First-principles data

crystal, space group, case, functional, volume [Å³ per atom], measured
Cd2 F8 Ni1 Zn1, "Immm, No. 71", -, DFT-PBEsol, 13.3, -
beta-Ge3N4, P63/m, -, DFT-PBE, 12.6, -
Pb7 S4 Se4 Sn1, "Cmmm, No. 65", -0.5% biaxial strain in the (100) plane, PET-MAD-S 1.6 (machine-learned potential), 27.8, -
Fe, "Fm-3m, No. 225", -, PET-OMat-S (machine-learned potential), 10.3, volume = 11.58 Å³/atom (diffraction)